1. Au2 O4 Zn1 (I4$_1$/amd): DFT (r2SCAN) effective mass of electrons 0.70 m_0
2. Mo2 S1 Se3, 2D form, uniaxially strained by -3% along a shortest lattice vector: LAK calculated VBM–CBM gap 1.76 eV
3. Hf1 Se4 Zr1 (P2$_1$/c): DFT (PBE) V/N 25.7 A^3/atom
4. CuAu-ordered GaAlN2 (P-4m2), -1.5% biaxial strain in the (110) plane: DFT (PBEsol) V/N 10.8 A^3/atom
5. Fe1 Ni1 (P4/nmm): DFT (r2SCAN) magnetic moment 1.70 μB/atom [experiment: Fe0.5Ni0.5 (alloy, Fm-3m): saturation moment per atom 1.65 μB (magnetisation)]
6. PtAu (Pm-3m): optB88-vdW V/N 16.9 A^3/atom
7. B1 N1, 2D form, biaxially strained in plane by +1%: DFT (r2SCAN) lowest ω$_{opt}$(Γ) (< 0 if imaginary) 831.3 cm^-1
8. Ag2 O6 Si1 Te1 (R3): DFT-LDA calculated VBM–CBM gap 0.45 eV